DFT results

VO(PO4) (P4/n) by r²SCAN -> volume 11.4 Å³ per atom; vs experimental value: VO(PO4) (Pnma): volume 11.87 Å³/atom (diffraction)
NaSnN (P63mc) by r2SCAN+rVV10 -> formation energy -0.22 eV per atom
triclinic RuTe7S4O28 (P1, triclinic) by r2SCAN+rVV10 (remark: the magnetic order is undecided) -> magnetic moment 0.05 μB per atom
monoclinic CuCoVO6 (P21, monoclinic) by r²SCAN -> largest atomic moment 0.88 μB, magnetisation 0.00 T, lead of parallel spins over the best other order -13 meV per magnetic atom
zinc-blende aluminum arsenide (F-43m, cubic) by r²SCAN -> shear modulus 45 GPa, Young's modulus 113 GPa; vs experimental value: shear modulus 44 GPa, Young's modulus 116 GPa
orthorhombic Sc2InO (Cmcm, orthorhombic), neutral V_In, In-rich by r²SCAN -> formation energy 2.41 eV
monoclinic LaPr3Ga4O12 (Pm, monoclinic) by r²SCAN -> volume 11.8 Å³ per atom
Ni2Zn3Si (Fd-3m) by r²SCAN -> formation energy -0.33 eV per atom
CaAg2ZrO4 (P2/c) by the study of doping limits (r2SCAN, against HSE06's band edges) -> p-type doping limit above the valence-band top 0.45 eV, n-type doping limit below the conduction-band bottom 1.75 eV
cubic Pt6PbSn (Fm-3m, cubic) by r²SCAN -> mean surface energy of the equilibrium shape 1.29 J/m², flatness of the equilibrium shape 1, elongation of the equilibrium shape 1, sphericity of the equilibrium shape 0.95, formation energy of a 5 nm particle -0.078 eV per atom
rhombohedral Na2Sc5S6 (R-3m, rhombohedral) by r2SCAN+rVV10 -> volume 19.8 Å³ per atom
triclinic Li2Ni2Mo3O12 (P-1, triclinic), elements: metals by r2SCAN+U -> energy of the cheapest swap of two unlike atoms 0.46 eV